Computed values

[r2SCAN meta-GGA] monoclinic In4Al2P3Sb3 (space group Cm, No. 8): atomic volume = 28 Å3/atom
[DFT (PBEsol)] corundum-type In2O3 (space group R-3c, No. 167): theoretical max. energy gap near EF = 1.112 eV, theoretical HOMO-LUMO energy gap ΔEHL = 1.112 eV; vs observed: optical gap 3.08 eV (rhombohedral (corundum-type), from the matched diffraction card and hexagonal indexing, powder, UV-visible absorption)
[r2SCAN meta-GGA] Y2ZrP3 (space group I4/mmm), (100) surface, 5.8 Å film: avg. NN distance rNN = 2.670 Å, geometric slab thickness excluding atomic radii = 4.163 Å, shortest interatomic distance = 2.555 Å
[HSE06 hybrid DFT] monoclinic AgNiO2 (001) surface (space group C2/c, No. 15), 9.9 Å film: VBM depth below vacuum = 5.7 eV
[r2SCAN+D3(BJ)-ATM] monoclinic FrCsH2O2 (space group Cm, No. 8): atomic volume = 19 Å3/atom
[r2SCAN meta-GGA] tetragonal TaZnAl2 (space group P4/mmm, No. 123), neutral antisite tantalum on the aluminum sublattice (Ta_Al), 32-atom cell: mean density of states in a window of roughly ±0.4 eV centred on EF = 0.364 states/eV per atom
[DFT (PBEsol)] tetragonal CaCo4In6 (001) surface (space group I-42m, No. 121), 9.5 Å film (remark: doubtful): spin polarisation in the vicinity of the Fermi level = -37.28 %
[rVV10] monoclinic PtTa2Te3Se3 (space group Cm, No. 8): mean density of states in a window of roughly ±0.4 eV centred on EF = 0.259 states/eV per atom, excess enthalpy over a mechanical mixture of C2/m PtTa2Se6 and C2/m PtTa2Te6 = 5.066 meV/atom